Computed values

Calculations on LaAgSi2 (Cmcm) with HSE12s yield a mean atomic volume of 20.4 Å^3/atom.

Calculations on tellurantimony (Sb2Te3) ([1-100]–[11-20] shear strain: +3.6%) with MACE-MPA-0+D3(BJ) (machine-learned potential) yield a lowest zone-center optical phonon frequency (negative if imaginary) of 54.17 cm⁻¹.

Calculations on RbIO3 (R3m) with rSCAN yield a calculated min. direct gap of 3.147 eV. In the lab, it shows an optical gap of 4.0 eV (at an unstated temperature).

With HSE06, we obtain for Ti3Cu4Sn2 (P-62m) an average DOS within approximately ±0.2 eV of the Fermi level of 0.398 states/eV per atom.